When SiGe4C [P3m1] (at 4.5 GPa) is calculated with r2SCAN+D3(BJ), the computed band gap is 0.00 eV. We ran GGA-PBEsol on Al<sub>2</sub>BaTe<sub>4</sub> [P4/nbm, tetragonal] and found that its V/N is 34.0 Å3/atom. As measured, it has a volume of 34.77 Å³/atom (diffraction). We ran r2SCAN meta-GGA on Zn<sub>2</sub>La<sub>2</sub>PSbO<sub>2</sub> [P4mm, tetragonal] (+1.5% strain applied along the [100] axis) and found that its strain energy E<sub>s</sub> is 1.928 meV per atom and its uniaxial stress (tension positive) is 2.060 GPa. We ran HSE06 hybrid DFT on CdLaYAl [F-43m] and found that its bulk modulus is 57 GPa. When V<sub>2</sub>Co<sub>3</sub>O<sub>8</sub> [P-1, triclinic] is calculated with CHGNet 0.3.0 (machine-learned potential), the lowest zone-centre optic mode frequency (negative when imaginary) is 47.57 cm^-1. When CdRbClBr<sub>2</sub> [P2<sub>1</sub>/m, monoclinic] (biaxial ε<sub>∥</sub> = -1.5%, (001) plane) is calculated with GGA-PBEsol (remark: without LO-TO splitting), the highest phonon wavenumber at q = 0 (without LO–TO splitting) is 250 cm^-1. We ran optB88-vdW on La4N3 [Pm-3m] and found that its density of electronic states g(E) within roughly 0.2 eV on either side of the Fermi level is 0.363 states/eV per atom. We ran r2SCAN meta-GGA on Ag<sub>4</sub>HfMg [Cmmm, orthorhombic] (at 1.5 GPa) and found that its lattice parameter a is 4.880 angstrom, its cell length b is 8.880 angstrom, its c is 4.906 angstrom, its density is 9.909 g/cc, its mean nearest-neighbour distance is 2.852 angstrom and its shortest Hf–X distance (X in the first shell) is 2.853 angstrom. When PtRh<sub>2</sub>Co [I-4m2, tetragonal] is calculated with r2SCAN meta-GGA, the V/N is 13.6 Å3/atom. When Ga<sub>2</sub>AgSbSe<sub>2</sub> [I-4m2, tetragonal] is calculated with r2SCAN meta-GGA, the density is 5.518 g/cc, the mean nearest-neighbour distance is 2.539 angstrom, the lattice parameter a is 4.154 angstrom, the c is 18.38 angstrom and the mean distance d<sub>avg</sub> of the 4 nearest atoms from the Sb site is 2.606 angstrom. When Zn<sub>3</sub>Cd<sub>2</sub>MgTe<sub>6</sub> [P3m1, trigonal] is calculated with HSE06 hybrid DFT, the V/N is 31.9 Å3/atom. We ran PET-OMat-S (machine-learned potential) on SnZnZr<sub>4</sub> [I422, tetragonal] and found that its bulk modulus is 100 GPa. We ran vdW-DF2 on Pd<sub>7</sub>Ti [I4/mmm, tetragonal] and found that its enthalpy of formation is -0.34 eV/atom. When La2PtAl [Amm2] is calculated with GGA-PBEsol, the lattice parameter a is 4.239 angstrom, the cell length b is 4.600 angstrom, the c is 10.63 angstrom, the density is 8.008 g/cc and the mean nearest-neighbour distance is 2.797 angstrom. When InZnPdZr [Imm2, orthorhombic] is calculated with r2SCAN+D3(BJ)-ATM, the density of electronic states g(E) within roughly 0.4 eV on either side of the Fermi level is 0.349 states/eV per atom. We ran DFT-LDA on MoCrSi<sub>4</sub>C<sub>6</sub> [P3m1, trigonal] and found that its density of electronic states g(E) within roughly 0.4 eV on either side of the Fermi level is 0.301 states/eV per atom, its near-E<sub>F</sub> spin polarization is 13.71 % and its max. atomic spin moment m<sub>s</sub> is 1.852 μ_B. We ran MACE-MPA-0 (machine-learned potential) on AgPd [Fd-3m, cubic] and found that its enthalpy of formation is -0.05 eV/atom. We ran LAK on InSc<sub>2</sub>YN<sub>4</sub> [I4/mmm, tetragonal] (remark: doubtful: it includes the strain energy of another functional's geometry) and found that its enthalpy of formation is -1.44 eV/atom. When Al<sub>3</sub>ZrHf<sub>2</sub> [Cmmm, orthorhombic] (fixed Hf<sub>2</sub>ZrIn<sub>3</sub> cell) is calculated with GGA-PBEsol, the density of electronic states g(E) within roughly 0.2 eV on either side of the Fermi level is 0.799 states/eV per atom. We ran HSE06 hybrid DFT on CdPt<sub>2</sub>Ca<sub>2</sub> [C2/m, monoclinic] and found that its computed band gap is 0.00 eV. We ran r2SCAN meta-GGA on V<sub>3</sub>WN<sub>4</sub> [Cmm2, orthorhombic] and found that its V/N is 8.9 Å3/atom. When PtAg [P-6m2] is calculated with vdW-DF3-opt1, the enthalpy of formation is -0.04 eV/atom. We ran r2SCAN meta-GGA on GaZn<sub>2</sub>LiS<sub>4</sub> [I-42m, tetragonal] (at 5 GPa) and found that its lattice parameter a is 5.325 angstrom, its c is 10.37 angstrom, its density is 3.792 g/cc, its mean nearest-neighbour distance is 2.268 angstrom, its shortest S–X distance (X in the first shell) is 2.250 angstrom and its longest S bond length in the first coordination shell is 2.308 angstrom. We ran r2SCAN meta-GGA on D1a Ni<sub>4</sub>W ([100] axis strained by +2%, remaining dimensions unchanged) (remark: without LO-TO splitting) and found that its highest phonon wavenumber at q = 0 (without LO–TO splitting) is 260 cm^-1. When PbGe<sub>3</sub>O<sub>8</sub> [P2/m, monoclinic] is calculated with r2SCAN+rVV10, the V/N is 10.3 Å3/atom. When Cd<sub>3</sub>SnSeTe<sub>3</sub> [R3m, rhombohedral] is calculated with GGA-PBEsol, the density of electronic states g(E) within roughly 0.2 eV on either side of the Fermi level is 0.160 states/eV per atom. We ran PET-OMat-S (machine-learned potential) on GaSrBaGe [Amm2, orthorhombic] and found that its bulk modulus is 26 GPa. We ran PET-OMat-S (machine-learned potential) on Hf<sub>3</sub>Te<sub>2</sub>Se [R32, rhombohedral] and found that its bulk modulus is 117 GPa. When SnPd<sub>5</sub>Ge [P4/mmm, tetragonal] is calculated with optB88-vdW, the V/N is 16.5 Å3/atom. We ran HSE06 hybrid DFT on AlTa<sub>2</sub>C [R-3m, rhombohedral] and found that its density of electronic states g(E) within roughly 0.2 eV on either side of the Fermi level is 0.566 states/eV per atom and its avg. Fermi velocity v<sub>F</sub> is 4.852 10⁵ m/s. When Pt<sub>5</sub>Se<sub>6</sub>Te<sub>4</sub> [P3m1, trigonal] (at 2 GPa) is calculated with r2SCAN+D3(BJ), the V/N is 21.3 Å3/atom. We ran GGA-PBEsol on Ca<sub>4</sub>PCl<sub>5</sub> [C2/m, monoclinic] (-2% strain applied along the [100] axis) (remark: without LO-TO splitting) and found that its highest phonon wavenumber at q = 0 (without LO–TO splitting) is 307 cm^-1.